DFT results

Q: What does DFT-PBEsol give for monoclinic Li$_4$AgF$_5$ (C2/m, monoclinic) (biaxially strained by +1.5% in the (001) plane)?
A: The longest Li–neighbour distance in the first coordination sphere is 2.078 Å and the perpendicular strain ε$_⊥$ along the (001) normal is -1.590 %.

Task: estimate the GFN1-xTB (tight binding) result for monoclinic In$_6$P$_4$SbAs (Cm, monoclinic) (remark: without LO-TO splitting).
Answer: maximum zone-center phonon frequency (no LO-TO splitting) 339 cm^-1

Task: estimate the DFT (LDA) result for hexagonal NbP (P6$_3$/mmc, hexagonal) (NiAs-type starting geometry) (remark: doubtful).
Answer: ⟨v$_F$⟩ 3.137 10⁵ m/s

Q: What does PBEsol+D3 give for trigonal ordered Sn$_{0.2}$Si$_{0.8}$C (P3m1, trigonal) (at a pressure of 6 GPa)?
A: The calculated E$_g$ (direct) is 2.136 eV.

Task: estimate the PBE+rVV10L result for wurtzite InP.
Answer: mean atomic volume 26.1 Å^3/atom
In experiments on InP (F-43m), the volume is 25.27 Å³/atom (diffraction).

Q: What does HSE06@PBE give for cubic SnO$_2$ (Fd-3m, cubic)?
A: The calculated E$_g$ (direct) is 3.508 eV.
Measurements on SnO2 (P42/mnm) find a band gap of 3.5 eV (n-type electrode).

Q: What does DFT-PBEsol give for antiperovskite ZnCNi$_3$ (at the lattice parameters of MgCNi$_3$)?
A: The density of states within about 0.2 eV of the Fermi energy is 0.841 states/eV per atom and the maximum local spin moment is 0.000 μB.

Task: estimate the PET-OMat-S (machine-learned potential) result for rhombohedral Cs$_4$HfGeCl$_{12}$ (R-3m, rhombohedral).
Answer: single-crystal elastic constant C44 4.11 GPa, isotropic Poisson ratio (VRH) 0.288, polycrystalline longitudinal elastic wave velocity v$_l$ 2.106 km/s, speed of sound (shear waves, polycrystal) 1.149 km/s and Θ$_D$ (elastic) 118.1 K

Q: What does PW91 give for Hf2SnO6 (P-3m1) (at 10 GPa)?
A: The m$_h$* (harmonic average over directions) is 0.980 m_e.

Task: estimate the HSEsol result for monoclinic ordered Ga$_{0.5}$Al$_{0.5}$As (Cm, monoclinic).
Answer: calculated E$_g$ (direct) 1.862 eV

Q: What does DFT-PBEsol give for hexagonal diamond Si (P63/mmc) (+4.5% biaxial strain in the (0001) plane, other dimensions held)?
A: The lowest q = 0 optical phonon frequency ν$_{opt}$ (minus sign if imaginary) is 99.61 cm^-1.

Q: What does vdW-DF2 give for Mo5B2Si (I4/mcm) (at 7.5 GPa)?
A: The density of states within about 0.4 eV of the Fermi energy is 0.623 states/eV per atom.

Q: What does DFT-PBE give for an ultrathin sheet of ordered In$_{0.5}$Ga$_{0.5}$S$_{0.5}$Se$_{0.5}$ (in-plane ε$_{xx}$ = ε$_{yy}$ = +1%) (remark: doubtful)?
A: The valence band maximum below the vacuum level is 6.15 eV.

Task: estimate the DFT-r2SCAN result for tetragonal BaTiO3 (P4mm).
Answer: lattice constant a 3.981 Å, cell length c 4.085 Å, mass density 5.981 g/cm^3, mean NN distance 2.095 Å, shortest bond length from Ti to its first coordination sphere 1.844 Å and longest Ti–neighbour distance in the first coordination sphere 1.996 Å
As measured, BaTiO3 (P4mm) has a = 3.98, c = 4.03 Å (tetragonal) and a density of 5.9988 g/cm³ (tetragonal, single crystal, 298 K).

Task: estimate the DFT-PBEsol result for trigonal PbSiGe$_2$ (P3m1, trigonal) (under uniaxial strain of -1.6% in the [1-100] direction) (remark: doubtful: the k-mesh, or the interpolation on it, may be too coarse).
Answer: density of states within about 0.2 eV of the Fermi energy 0.145 states/eV per atom

Task: estimate the DFT-r2SCAN result for RuNi (R-3m).
Answer: density of states within about 0.2 eV of the Fermi energy 1.225 states/eV per atom and ⟨v$_F$⟩ 3.951 10⁵ m/s

Task: estimate the HSE06@PBE result for monoclinic SnPO$_3$ (P2$_1$/c, monoclinic).
Answer: calculated E$_g$ (direct) 4.964 eV

Task: estimate the DFT-PBEsol result for orthorhombic Co$_3$NiIn$_2$ (Amm2, orthorhombic).
Answer: mean atomic volume 13.4 Å^3/atom

Q: What does PET-OMAD-S (machine-learned potential) give for rhombohedral ordered In$_{0.5}$Al$_{0.5}$Sb$_{0.25}$As$_{0.75}$ (R3m, rhombohedral)?
A: The G$_{VRH}$ is 27.82 GPa, the VRH Young's modulus is 71.22 GPa, the single-crystal elastic constant C11 is 96.42 GPa, the single-crystal elastic constant C12 is 34.48 GPa, the single-crystal elastic constant C13 is 29.42 GPa and the single-crystal elastic constant C33 is 105.9 GPa.

Q: What does DFT-r2SCAN give for an ultrathin sheet of NaScI$_4$?
A: The E$_{vac}$ − E$_{CBM}$ is 4.48 eV.

Task: estimate the DFT-PBEsol result for monoclinic Hf$_2$ZrTi$_3$N$_6$ (Cm, monoclinic).
Answer: lattice constant a 13.51 Å, b lattice parameter 3.104 Å, cell length c 6.194 Å, mass density 8.879 g/cm^3, mean NN distance 2.124 Å and conventional-cell β 103.2 °

Q: What does DFT-PBE give for orthorhombic NbSe$_2$F (Amm2, orthorhombic) (at a pressure of 6 GPa)?
A: The mean atomic volume is 24.8 Å^3/atom.

Task: estimate the DFT-PBEsol result for orthorhombic Sb (Cmmm, orthorhombic).
Answer: mean atomic volume 28.7 Å^3/atom
When Sb (R-3m) is measured, the volume is 30.14 Å³/atom (diffraction).

Task: estimate the DFT (LDA) result for Ti2P4Te (P-6m2).
Answer: mean atomic volume 23.5 Å^3/atom

Q: What does DFT-PBE give for rhombohedral ordered GaAl$_{0.5}$In$_{0.5}$O$_3$ (R3, rhombohedral)?
A: The lattice constant a is 5.143 Å, the cell length c is 13.65 Å, the mass density is 6.009 g/cm^3 and the mean NN distance is 1.953 Å.

Q: What does DFT-PBE give for otavite (CdCO$_3$) (biaxially strained by -0.75% in the (10-10) plane) (remark: doubtful)?
A: The m$_h$* (harmonic average over directions) is 1.754 m_e.

Task: estimate the WC result for hexagonal NbMnSi (P-62m, hexagonal).
Answer: density of states within about 0.2 eV of the Fermi energy 0.670 states/eV per atom, spin polarization around the Fermi energy 41.98 % and maximum local spin moment 0.670 μB

Q: What does PBE+D3(BJ) give for BiTaSe4 (P2/m)?
A: The mean atomic volume is 25.2 Å^3/atom.

Task: estimate the MACE-MPA-0 (machine-learned potential) result for monoclinic AuCuMn$_2$Sb$_2$ (Cm, monoclinic).
Answer: G$_{VRH}$ 16.70 GPa and VRH Young's modulus 46.05 GPa

Task: estimate the optB88-vdW result for TaAs (I41md).
Answer: ΔE$_f$ -0.48 eV atom⁻¹

Q: What does DFT-PBEsol give for zircon-type ScPO$_4$ (I4$_1$/amd, tetragonal) (under uniaxial strain of +0.75% in the [110] direction)?
A: The mean atomic volume is 10.5 Å^3/atom.
As measured, unstrained ScPO4 (I41/amd) has a volume of 10.43 Å³/atom (diffraction).

Task: estimate the PET-MAD-S 1.6 (machine-learned potential) result for rhombohedral ordered Sn$_{0.25}$Si$_{0.25}$Ge$_{0.5}$ (R3m, rhombohedral) (under uniaxial strain of +0.8% in the [0001] direction).
Answer: E(ε) − E(0) 0.527 meV per atom and σ (uniaxial, tension positive) 0.856 GPa